Simulation summary

Calculations on Br1 Cl1 K2 O6 (space group R3m) with r2SCAN+D3(BJ)-ATM yield a volume of 16.2 Å³ per atom.

Calculations on ordered Sc0.5In0.5N (space group C2/m) with WC (remark: doubtful: it includes the strain energy of another functional's geometry) yield a formation energy of -1.11 eV per atom.

Calculations on L10 PtPd (space group P4/mmm) with DFT (PBEsol) yield a lattice constant a of 2.753 Å, a lattice constant c of 3.888 Å, a density of 16.99 g/cm³, a mean distance to the nearest neighbour of 2.751 Å and a shortest distance between two atoms of 2.751 Å.

With PBE0, we obtain for Cd replacing In (CdIn) in In3 Li1 P4 Sr1 (space group P-43m) (16.7% Cd) a calculated gap between filled and empty levels of 0.000 eV, a net spin moment of the cell of 1 μB and a largest spin moment on one atom of 0.104 μB.

Calculations on the As1 In3 P1 Sb1 (010) surface (space group Cm) (6.6 Å film) with r2SCAN meta-GGA yield a calculated smallest direct gap of 1.083 eV.

With DFT-LDA, we obtain for the Mg1 O6 V2 (010) surface (space group C2/m) (6.9 Å film) a calculated band gap of 2.63 eV.

Calculations on the B19 TiAu (110) surface (space group Pmma) (6.1 Å film) with RPBE yield a work function of 3.84 eV.

With DFT (PBE), we obtain for Mo a volume of 15.7 Å³ per atom. In the lab, it shows a volume of 15.57 Å³/atom (diffraction).